LDA predicts that hcp Co (P63/mmc) has a volume of 10 Å3/atom. In experiments on Co (P63/mmc), the volume is 11.07 Å³/atom (diffraction).